BaPtF4 (space group I4/mcm) by r2SCAN meta-GGA → net magnetization 0.0 μB per atom
CeB2C (space group R-3m) by r2SCAN meta-GGA → ΔEf -0.6 eV atom⁻¹
TaRh2 (space group Pnma) by DFT (PBE) → ΔEf -0.6 eV atom⁻¹
ThFe2Si2C (space group P4/mmm) by r2SCAN meta-GGA → ΔEf -0.3 eV atom⁻¹
Mn2O(PO4) (space group C2/c) by r2SCAN+U → ρ_calc 4.03 g/cm3
P2H4Cl2 (space group Cm) by r2SCAN+D4 → net magnetization 0.0 μB per atom
YRh2Si2 (space group I4/mmm) by r2SCAN meta-GGA → ρ_calc 7.17 g/cm3, E_compound − E_competing phases -101 meV/atom, crystal binding energy relative to isolated atoms 6.06 eV atom⁻¹, DOS(EF) 0.44 per eV per atom
CsRbH2 (space group R-3m) by G0W0 with the Bethe-Salpeter equation (from r2SCAN) → calculated Eg^opt (G0W0+BSE) 4.20 eV, energy of the lowest-lying direct excitonic state at the G₀W₀+BSE level 4.24 eV, calculated exciton binding energy Eb accounted for in the optical band gap 0.70 eV
cesium perchlorate (CsClO4) (space group P4/nmm) by r2SCAN meta-GGA → net magnetization 0.0 μB per atom
Os3Sb2As4 (space group P21/c), ISPIN = 1 by r2SCAN meta-GGA → ΔEf -0.2 eV atom⁻¹
CdAsO2Cl (space group P1) by HSE06+D3 → average volume per atom 18 A^3/atom
BaBe2As2 (space group P-3m1) by r2SCAN meta-GGA → calculated E_gap 0.4 eV
CsCd3AlTe5 (space group Cm) by HSE06 hybrid DFT → calculated E_gap 1.5 eV
Rb3TlF6 (space group I4/mmm) by the RPA on the volume (on PBEsol's orbitals) → RPA equilibrium volume 22.82 A^3/atom [lab value: volume 20.11 Å³/atom (diffraction)]
LaEuAl2O6 (space group Imm2) by r2SCAN meta-GGA → ρ_calc 6.87 g/cm3, E_compound − E_competing phases 15 meV/atom, crystal binding energy relative to isolated atoms 6.47 eV atom⁻¹, DOS(EF) 0.08 per eV per atom
Pb2OF2 (space group P42/mcm) by HSE06 hybrid DFT → calculated E_gap 3.8 eV
cubic AgIn5S8 by r2SCAN meta-GGA → elastic shear modulus 22 GPa, modulus of elasticity 61 GPa
SrLuCuS3 (space group Cmcm) by HSE06 hybrid DFT → calculated Eg (direct) 2.50 eV
MgCdMn2O4 (space group Cmmm) by PBE+U → ΔEf -2.0 eV atom⁻¹
Hf2AgAuIn2 (space group P-4m2) by r2SCAN meta-GGA → ρ_calc 11.13 g/cm3, crystal binding energy relative to isolated atoms 4.24 eV atom⁻¹
CaAgF4 (space group I4/mcm) by r2SCAN meta-GGA → ρ_calc 4.53 g/cm3, E_compound − E_competing phases -12 meV/atom, crystal binding energy relative to isolated atoms 4.21 eV atom⁻¹
In2TiOBr4 (space group P4mm) by r2SCAN meta-GGA → ΔEf -1.4 eV atom⁻¹
VTcCl6 (space group P312), transition: Néel by r2SCAN linear response, Monte Carlo → Néel temperature from linear-response theory 123 K
Mg2ScO2(BO3) (space group P2/m) by r2SCAN meta-GGA → ρ_calc 3.39 g/cm3, crystal binding energy relative to isolated atoms 6.24 eV atom⁻¹
half-Heusler LiBeAs by HSE06 hybrid DFT → calculated Eg (direct) 3.43 eV, calculated SOC-corrected band gap 1.42 eV
ScRh2Sb (space group I4/mmm) by r2SCAN meta-GGA → ρ_calc 9.41 g/cm3, E_compound − E_competing phases 25 meV/atom, crystal binding energy relative to isolated atoms 5.23 eV atom⁻¹, DOS(EF) 0.37 per eV per atom
AgSe2 (space group Pa-3) by r2SCAN meta-GGA → ρ_calc 6.38 g/cm3, E_compound − E_competing phases -22 meV/atom, crystal binding energy relative to isolated atoms 2.73 eV atom⁻¹, DOS(EF) 0.50 per eV per atom
Hg2FeF5 (space group I-4) by r2SCAN meta-GGA → calculated E_gap 2.7 eV
iron(II) oxide (FeO) (space group Cccm) by r2SCAN+U → ρ_calc 4.87 g/cm3, E_compound − E_competing phases 78 meV/atom [lab value: FeO (wüstite, Fm-3m): density 5.7 g/cm³]
SrLaON (space group P21/c) by DFT (PBE) → ρ_calc 5.80 g/cm3, E_compound − E_competing phases 35 meV/atom, crystal binding energy relative to isolated atoms 5.53 eV atom⁻¹
ZnTi(BO3)2 (space group R-3), compare: mixture by DFT-LDA → volume V calculated within the local density approximation (LDA) 8.76 A^3/atom, E_form calculated within the LDA -2.696 eV atom⁻¹
Co3SiH (space group I4/mcm) by r2SCAN meta-GGA → ΔEf -0.1 eV atom⁻¹